| compound | symmetry | theory | E$_{f}$ [eV per atom] | measured |
|---|---|---|---|---|
| Hg2 I6 Pt1 | P$\bar{1}$, triclinic | r2SCAN+rVV10 | -0.24 | - |
| spinel Ni$_{3}$S$_{4}$ | - | DFT (PBEsol) | -0.48 | formation enthalpy = -301.1 kJ/mol (298.15 K, assessed value in thermochemical tables) |